crystal & symmetry & system & method & volume [A^3/atom] & observed \\
\hline
one-dimensional long-period superstructure PdCu$_3$ & P4/mmm & - & r2SCAN & 12.4 & PdCu3 (P4mm): volume = 12.61 Å³/atom (diffraction) \\
rhombohedral Pb$_2$SSe & R$\bar{3}$m & under 2 GPa & PBEsol & 26.1 & - \\
cubic Al$_2$Ni & Fm$\bar{3}$m & - & PBEsol & 14.9 & - \\
ScOCl & P4/nmm & - & r2SCAN & 16.7 & - \\
trigonal ZrSn$_3$S$_3$Se$_5$ & P3m1 & - & rev-vdW-DF2 & 24.8 & - \\
rhombohedral Ge$_2$ZrSnO$_6$ & R3m & -1% isotropic strain within the (10$\bar{1}$0) plane & LDA & 13.5 & - \\
trigonal CoPd & P3m1 & +1% isotropic strain within the (11$\bar{2}$0) plane & PBE & 13.5 & - \\
8H-ZnS & - & - & PBEsol & 19.2 & volume = 19.71 Å³/atom (8-layer polytype, diffraction) \\
hexagonal CuIn$_2$SnO$_6$ & P$\bar{6}$m2 & +0.5% isotropic strain within the (0001) plane & PBEsol & 12.6 & - \\
bcc In & - & -2% strain applied along the [111] axis & PBEsol & 25.9 & unstrained In (I4/mmm): volume = 25.49 Å³/atom (diffraction) \\
Pb2ZrNbO6 & P4/mmm & at 5 GPa & PET-MAD-S 1.6 (machine-learned potential) & 13.4 & - \\
rhombohedral RuBiFe$_2$O$_6$ & R3 & - & PET-OMat-S (machine-learned potential) & 12.0 & - \\
orthorhombic InGa$_3$P$_2$As$_2$ & Amm2 & - & PET-OMat-S (machine-learned potential) & 23.7 & - \\
AlB2-type ScB2 & P6/mmm & - & PBEsol & 9.8 & volume = 10.08 Å³/atom (diffraction) \\
high tridymite (SiO$_2$) & - & -2% isotropic strain within the (11$\bar{2}$0) plane & PBE+D3(BJ) & 16.9 & unstrained SiO2 (P63/mmc): volume = 15.23 Å³/atom (diffraction) \\
Mg2AuAg & Fm-3m & -1.5% biaxial strain in the (111) plane & LDA & 16.3 & - \\
tetragonal TiTaCo$_6$ & P4/mmm & +1.5% isotropic strain within the (100) plane & EAM (force field) & 12.6 & - \\
rhombohedral SnGe$_3$ & R3m & -1% isotropic strain within the (0001) plane & GFN1-xTB (tight binding) & 25.9 & - \\
Fe3Co2Pt & P4/mmm & -0.75% biaxial strain in the (001) plane & PBEsol & 11.8 & - \\
cubic Ag & Fm$\bar{3}$m & under 3 GPa & r2SCAN & 16.9 & Ag (Fm-3m) at ambient pressure: volume = 17.05 Å³/atom (293 K, diffraction) \\
Ag3Zn3CdSn & Pmm2 & -0.8% biaxial strain in the (100) plane & MACE-MPA-0 (machine-learned potential) & 19.2 & - \\
cubic Au & Im$\bar{3}$m & - & AM05 & 17.0 & Au (Fm-3m): volume = 16.96 Å³/atom (diffraction) \\
Pr2NiTiO6 & Fm-3m & - & PET-OMat-S (machine-learned potential) & 12.0 & - \\
tetragonal CuS & P4$_2$/mmc & - & PBEsol & 17.4 & CuS (P63/mmc): volume = 17.01 Å³/atom (diffraction) \\